DFT results

We ran rSCAN on FeCoGeSi (P21, no. 4) (+1.5% biaxial strain in the (001) plane) (remark: doubtful) and found that its N(E) within ~0.2 eV of EF is 0.304 states/eV per atom and its spin polarisation of the electronic states near the Fermi level is -27.89 %.
When BiNb2Ge2Sb (P4mm, no. 99) (+1.6% biaxial strain in the (100) plane) is calculated with GGA-PBEsol, the N(E) within ~0.2 eV of EF is 0.303 states/eV per atom, the energy difference ΔE with respect to the unstrained lattice is 6.773 meV per atom and the mean biaxial stress (tension positive) is 3.484 GPa.
When Ni2NF (P-4m2, no. 115) is calculated with DFT-LDA (remark: doubtful), the N(E) within ~0.2 eV of EF is 0.325 states/eV per atom.
We ran DFT-LDA on FeCoB (Ima2) (-1.5% biaxial strain in the (001) plane) (remark: doubtful) and found that its N(E) within ~0.2 eV of EF is 0.821 states/eV per atom.
When a 2D slab of NbTe2 is calculated with LDA+SOC, the N(E) within ~0.2 eV of EF is 1.148 states/eV per atom.
We ran GGA-PBEsol on HfSnO2Te2 (Cmmm, no. 65) (at 16 GPa) and found that its N(E) within ~0.2 eV of EF is 0.232 states/eV per atom.
We ran GGA-PBEsol on Cr2AlNbSe6 (R3) (+1.5% biaxial strain in the (0001) plane, other dimensions held) and found that its N(E) within ~0.2 eV of EF is 0.326 states/eV per atom, its spin polarisation of the electronic states near the Fermi level is -50.13 %, its maximum local spin moment is 2.718 μ_B, its energy difference ΔE with respect to the unstrained lattice is 4.691 meV per atom and its mean biaxial stress (tension positive) is 2.532 GPa.
When BaSrNiAsO6 (F-43m, no. 216) is calculated with GGA-PBE (remark: doubtful), the N(E) within ~0.2 eV of EF is 0.302 states/eV per atom.
We ran GFN1-xTB (tight binding) on SnSi3C2Ge2 (Pm) (remark: doubtful: it relaxed to a cell whose proportions differ from the given one's by over 8%) and found that its N(E) within ~0.2 eV of EF is 0.237 states/eV per atom.
When SbGaN2 (P-4m2, no. 115) is calculated with r²SCAN, the N(E) within ~0.2 eV of EF is 0.350 states/eV per atom and the mean Fermi velocity ⟨vF⟩ is 4.425 10⁵ m/s.
When bcc Fe (Im-3m, no. 229) (+3% biaxial strain in the (001) plane) is calculated with DFT-LDA, the N(E) within ~0.2 eV of EF is 1.081 states/eV per atom, the mean Fermi velocity ⟨vF⟩ is 4.000 10⁵ m/s, the spin polarisation of the electronic states near the Fermi level is 33.02 %, the maximum local spin moment is 1.970 μ_B, the energy difference ΔE with respect to the unstrained lattice is 18.97 meV per atom and the mean biaxial stress (tension positive) is 9.652 GPa. Measurements on unstrained Fe (bcc, Im-3m) find an ordered moment of 2.22 μB (for Fe, polarised neutron diffraction).
When ordered CdSe0.5Te0.5 (P4/mmm, no. 123) (at 1.5 GPa) is calculated with DFT-LDA, the N(E) within ~0.2 eV of EF is 0.409 states/eV per atom and the mean Fermi velocity ⟨vF⟩ is 4.784 10⁵ m/s.
When WTiO4 (Cmmm, no. 65) is calculated with PW91, the N(E) within ~0.2 eV of EF is 0.628 states/eV per atom.
We ran PBE+D3(BJ) on eta-AuSn4 (Ccce, no. 68) and found that its N(E) within ~0.2 eV of EF is 0.432 states/eV per atom.
When Sn2S3Se (P3m1) (on the lattice of W2S3Se) is calculated with r²SCAN, the N(E) within ~0.2 eV of EF is 0.427 states/eV per atom.
When Cr4AlSnC2 (P-6m2, no. 187) (+1.2% biaxial strain in the (0001) plane) is calculated with revTPSS, the N(E) within ~0.2 eV of EF is 0.718 states/eV per atom, the spin polarisation of the electronic states near the Fermi level is 12.88 % and the maximum local spin moment is 1.013 μ_B.
We ran GGA-PBE on TiNbSi4 (Amm2, no. 38) and found that its N(E) within ~0.2 eV of EF is 0.428 states/eV per atom.
We ran GGA-PBEsol on delta2-MoN (-1% uniaxial strain along [1-100]) and found that its N(E) within ~0.2 eV of EF is 0.456 states/eV per atom and its mean Fermi velocity ⟨vF⟩ is 7.100 10⁵ m/s.
We ran GGA-PBE on TiMoIr3Co3 (P-4m2, no. 115) and found that its N(E) within ~0.2 eV of EF is 0.701 states/eV per atom.
When GaAl2 (I4/mmm, no. 139) (+1.6% uniaxial strain along [100], other dimensions held) is calculated with AM05 (remark: doubtful: the k-mesh, or the interpolation on it, may be too coarse), the N(E) within ~0.2 eV of EF is 0.361 states/eV per atom and the mean Fermi velocity ⟨vF⟩ is 13.13 10⁵ m/s.
When C11b Zr2Pd is calculated with r2SCAN+rVV10, the N(E) within ~0.2 eV of EF is 0.628 states/eV per atom, the mean Fermi velocity ⟨vF⟩ is 4.584 10⁵ m/s, the Hill shear modulus is 52.72 GPa, the E_VRH is 139.8 GPa, the elastic stiffness constant C11 is 216.1 GPa and the elastic stiffness constant C12 is 90.22 GPa.
When a 2D slab of TaSe2 (-3% uniaxial strain along a shortest lattice vector) is calculated with WC, the N(E) within ~0.2 eV of EF is 0.792 states/eV per atom.
We ran r²SCAN on AgCu4 (C2/m) (+2% biaxial strain in the (100) plane) and found that its N(E) within ~0.2 eV of EF is 0.297 states/eV per atom, its energy difference ΔE with respect to the unstrained lattice is 2.438 meV per atom and its mean biaxial stress (tension positive) is 1.292 GPa.
We ran r²SCAN on FeIrPt2 (Fm-3m, no. 225) and found that its N(E) within ~0.2 eV of EF is 1.031 states/eV per atom, its mean Fermi velocity ⟨vF⟩ is 3.321 10⁵ m/s, its spin polarisation of the electronic states near the Fermi level is -7.63 % and its maximum local spin moment is 3.341 μ_B.
When Ru2CoNiAl4 (Cmmm, no. 65) (-2% biaxial strain in the (001) plane) is calculated with SCAN, the N(E) within ~0.2 eV of EF is 0.439 states/eV per atom.
We ran GGA-PBE on LiScNb2O6 (P4/mmm, no. 123) and found that its N(E) within ~0.2 eV of EF is 0.564 states/eV per atom.
We ran revTPSS on BiFeO3 (R3c, no. 161) (+1% biaxial strain in the (0001) plane, other dimensions held) (remark: not the ground state) and found that its N(E) within ~0.2 eV of EF is 0.560 states/eV per atom, its spin polarisation of the electronic states near the Fermi level is -48.45 % and its maximum local spin moment is 3.220 μ_B. In experiments on unstrained BiFeO3 (perovskite, R3c), the ordered moment is 3.7 μB (for Fe, neutron diffraction).
We ran PBE+D3(BJ) on TaMoSe2Te2 (P3m1) and found that its N(E) within ~0.2 eV of EF is 0.540 states/eV per atom, its Drude plasma energy ħω_p averaged over directions is 1.585 eV, its unscreened plasma energy in the basal plane is 1.932 eV, its c-axis Drude plasma frequency is 0.275 eV, its product of resistivity and electron mean free path, averaged over directions is 33.20 10⁻¹⁶ Ω m² and its ρ0λ within the basal plane is 22.57 10⁻¹⁶ Ω m².
We ran GGA-PBEsol on FeB (Pnma) (-4.5% uniaxial strain along [100]) and found that its N(E) within ~0.2 eV of EF is 0.778 states/eV per atom, its spin polarisation of the electronic states near the Fermi level is -83.24 %, its maximum local spin moment is 1.073 μ_B and its energy difference ΔE with respect to the unstrained lattice is 7.870 meV per atom. In the lab, unstrained FeB (Pnma) shows an ordered moment of 1.1 μB (for Fe, 4 K, magnetisation).
We ran DFT-LDA on hcp Ag and found that its N(E) within ~0.2 eV of EF is 0.283 states/eV per atom and its mean Fermi velocity ⟨vF⟩ is 13.04 10⁵ m/s.
We ran GGA-PBEsol on Ag5NiSn2 (Pm, no. 6) (-0.5% biaxial strain in the (100) plane) and found that its N(E) within ~0.2 eV of EF is 0.373 states/eV per atom, its energy difference ΔE with respect to the unstrained lattice is 0.356 meV per atom and its mean biaxial stress (tension positive) is -0.624 GPa.
When a 2D slab of FeSe (+1.5% biaxial strain in its plane) is calculated with GGA-PBEsol (remark: doubtful), the N(E) within ~0.2 eV of EF is 0.667 states/eV per atom, the energy difference ΔE with respect to the unstrained lattice is 3.764 meV per atom and the mean in-plane stress (σxx + σyy)/2 (negative in compression) is 1.222 N/m.